DFT results

r2SCAN meta-GGA gives YPt6O8 [Pm-3, no. 200] a volume of 13 Å³/atom.
r2SCAN meta-GGA gives CoPt2 [P63/mmc, no. 194] a volume of 14 Å³/atom.
r²SCAN+D4 predicts that V2W3O14 [Pmmn] has a volume of 13 Å³/atom.
HSE06 hybrid DFT gives Ca3Ge7Si5O27 [P1, no. 1] a volume of 12 Å³/atom.
r²SCAN+rVV10 predicts that Cs3Bi2Ta3O12 [P21/m, no. 11] has a volume of 20 Å³/atom.
r2SCAN meta-GGA predicts that Rb4Hf4SnO12 [P-3m1, no. 164] has a volume of 14 Å³/atom.
r²SCAN+rVV10 predicts that AcO [R-3m, no. 166] has a volume of 23 Å³/atom.
r2SCAN meta-GGA predicts that PdTiCl6 [C2, no. 5] has a volume of 35 Å³/atom.
r2SCAN meta-GGA predicts that RuTa2O6 [P42/mnm, no. 136] has a volume of 12 Å³/atom.
r2SCAN meta-GGA predicts that Pt2Si3 [Pnma, no. 62] has a volume of 16 Å³/atom.
r2SCAN meta-GGA predicts that Zr2AsN2 [P-3m1, no. 164] has a volume of 16 Å³/atom.
r2SCAN meta-GGA gives Ta2Ru3Zn2 [I4/mmm, no. 139] a volume of 15 Å³/atom.
r2SCAN meta-GGA gives Pd8CuAg5Hg2 [C2/m, no. 12] a volume of 16 Å³/atom.
r²SCAN+rVV10 predicts that Ag3S [P-31m, no. 162] has a volume of 19 Å³/atom.
r2SCAN meta-GGA predicts that AlB2-type VB2 [P6/mmm] has a volume of 8 Å³/atom. Experiment gives VB2 (P6/mmm) a volume of 7.82 Å³/atom (diffraction).
r2SCAN meta-GGA gives Li2SrAl2O2N2 [P42/m, no. 84] a volume of 11 Å³/atom.